Computed values

Formula, Space group, System, Theory, Result, expt.
triclinic C5H5ON3, No. 2, -, r2SCAN+rVV10, elastic constant (C11) 34.9 GPa; elastic constant (C12) 7.2 GPa; elastic constant (C13) 22.4 GPa; elastic constant (C22) 42.1 GPa; elastic constant (C23) 6.9 GPa; elastic constant (C33) 22.8 GPa, -
La4PSeS2, P2/m, -, r2SCAN+rVV10, elastic constant (C44) 66.5 GPa; elastic constant (C55) 66.2 GPa; elastic constant (C66) 47.0 GPa; elastic constant (C15) -27.6 GPa; elastic constant (C25) 27.3 GPa; elastic constant (C35) 0.2 GPa, -
Rb4K3LiBr8, R-3m, -, r2SCAN with spin–orbit coupling, valence spin splitting 0.00 meV; valence spin splitting coefficient α 0.00 eV Å; conduction spin splitting 0.00 meV; conduction spin splitting coefficient α 0.00 eV Å, -
orthorhombic dipotassium hexafluorozirconate (K2ZrF6), No. 63, -, r2SCAN meta-GGA, computed band gap 6.65 eV, -
tetragonal lanthanum palladium zinc arsenide La2Pd3ZnAs4, No. 115, -, r2SCAN meta-GGA, interband ε2 (3 eV) 13; interband ε2 (5 eV) 8.1, -
KLaVS4, P-1, -, r2SCAN+rVV10, electron density of states mass 3.4 m_e; effective density of conduction states at 300 K 1.6e+20 per cm³; distance to the next conduction band of its spin 0.03 eV; distance to the conduction bottom of the other spin 0.61 eV; hole mass 4.5 m_e; hole density of states mass 3.7 m_e, -
orthorhombic intermetallic SrPdIn, No. 62, -, r2SCAN meta-GGA, states at the Fermi level 0.49 per eV per atom, -
tetragonal cobalt palladium antimonide CoPdSb, No. 129, -, r2SCAN meta-GGA, "electrons per atom (filled shells, Sb 5p) 3.4; band centre from the Fermi level (filled shells, Sb 5p) -4.44 eV", -
tetragonal intermetallic V2RhIr9, No. 123, -, r2SCAN meta-GGA, reflectance (450 nm) 72 %; reflectance (550 nm) 69 %; reflectance (633 nm) 70 %; reflectance (650 nm) 71 %, -
rhombohedral strontium palladium tin phosphide Sr2Pd6SnP, No. 166, -, r2SCAN meta-GGA, resistivity times mean free path along worst axis 32.3 ×10⁻¹⁶ Ω m², -
orthorhombic Rb4OBrCl, No. 63, -, r2SCAN+rVV10, "electrons per atom (filled shells, Cl 3p) 5.8; band centre from the valence band top (filled shells, Cl 3p) -4.37 eV", -
triclinic C28H32Br2CuN8O2, No. 2, -, r2SCAN+rVV10, elastic constant (C45) 2.0 GPa; elastic constant (C46) 0.4 GPa; elastic constant (C56) 0.3 GPa, -
triclinic SrCr2P4O14, No. 2, -, r2SCAN+U, elastic constant (C44) 71.9 GPa; elastic constant (C55) 68.2 GPa; elastic constant (C66) 39.6 GPa; elastic constant (C14) 6.5 GPa; elastic constant (C15) 15.4 GPa; elastic constant (C16) -19.8 GPa, -
monoclinic LaCsSiSe4, No. 4, -, r2SCAN+rVV10, mean Bader basin volume (Cs) 39.1 Å³; mean Bader basin volume (La) 22.1 Å³; mean Bader basin volume (Si) 7.8 Å³; mean Bader basin volume (Se) 37.3 Å³, -
hexagonal manganese platinum germanide MnPtGe, No. 187, -, r2SCAN meta-GGA, colour CIELAB (L*) 77; colour CIELAB (a*) -2; colour CIELAB (b*) 0.00; colour CIELAB (C*) 2, -
orthorhombic RbMn4P3O12, No. 58, -, HSE06 hybrid DFT, computed band gap 4.71 eV, -
monoclinic nickel(III) fluoride (NiF3), No. 10, -, HSE06 hybrid DFT, computed band gap 4.95 eV, -
trigonal intermetallic Y2Au6Al, No. 164, -, r2SCAN meta-GGA, shear modulus 17.6 GPa; Young's modulus 50.3 GPa; Poisson ratio 0.43; density 12.8 g/cm³; hydrostatic bulk modulus 112 GPa; universal anisotropy index 3.3, -
LaRhO3, Cmcm, -, r2SCAN meta-GGA, volume 12.3 Å³/atom, "LaRhO3 (Pnma): volume 12.43 Å³/atom (294 K, diffraction)"
triclinic rubidium titanium oxide Rb4TiO4, No. 2, -, r2SCAN meta-GGA, nearest neighbours (Ti–O) 1.83 Å; nearest neighbours (Rb–O) 2.75 Å, -
tetragonal francium cobalt bromide Fr3CoBr5, No. 140, -, HSE06 hybrid DFT, computed least direct gap 4.11 eV; computed band gap with spin-orbit coupling 3.89 eV, -
LaRuGa, Pnma, -, r2SCAN meta-GGA, field gradient Vzz (La) 6.21 ×10²¹ V/m²; field gradient's asymmetry (La) 0.96; quadrupole coupling size (La) 30.9 MHz; highest NQR line (La) 5.96 MHz; field gradient Vzz (Ru) -7.42 ×10²¹ V/m²; field gradient's asymmetry (Ru) 0.35, -
cubic barium plutonium tantalum oxide Ba2PuTaO6, No. 225, -, r2SCAN meta-GGA, nearest neighbours (Ta–O) 1.99 Å; nearest neighbours (Pu–O) 2.30 Å; nearest neighbours (Ba–O) 3.04 Å, -
monoclinic potassium barium gold sulfide KBaAuS2, No. 13, -, r2SCAN+rVV10, computed least direct gap with spin-orbit coupling 2.58 eV, -
trigonal rubidium lithium chromium oxide RbLiCrO4, No. 159, -, r2SCAN meta-GGA, bulk modulus 33 GPa, -
rhombohedral LiB2AsO6, No. 148, -, HSE06 hybrid DFT, computed band gap 5.72 eV, -
SbO2F, C2/c, -, r2SCAN meta-GGA, nearest neighbours (Sb–O) 1.92 Å; nearest neighbours (Sb–F) 2.07 Å, -
SrPd3O6, Cmmm, -, r2SCAN meta-GGA, mean Bader basin volume (Sr) 14.8 Å³; mean Bader basin volume (Pd) 13.1 Å³; mean Bader basin volume (O) 11.2 Å³, -
tetragonal intermetallic Mg5Pt4Ga, No. 123, -, r2SCAN meta-GGA, reflectance (450 nm) 68 %; reflectance (550 nm) 77 %; reflectance (633 nm) 79 %; reflectance (650 nm) 79 %, -
orthorhombic intermetallic Ti6NbIr5, No. 65, -, r2SCAN meta-GGA, "electrons per atom (filled shells, Ti 3d) 2.8; band centre from the Fermi level (filled shells, Ti 3d) -2.85 eV; electrons per atom (filled shells, Nb 4d) 4.7; band centre from the Fermi level (filled shells, Nb 4d) -1.97 eV; electrons per atom (filled shells, Ir 5d) 8.0; band centre from the Fermi level (filled shells, Ir 5d) -3.89 eV", -
trigonal calcium iridium carbide Ca2IrC2, No. 164, Mössbauer hyperfine parameters of 193Ir, r2SCAN meta-GGA, isomer shift against Ir metal (Ir) 1.41 mm/s, -
NaSCN, Pnma, -, r2SCAN meta-GGA, electron mass (along c) 0.71 m_e; electron mass (along b) 2.1 m_e; electron mass (along a) 6.3 m_e, -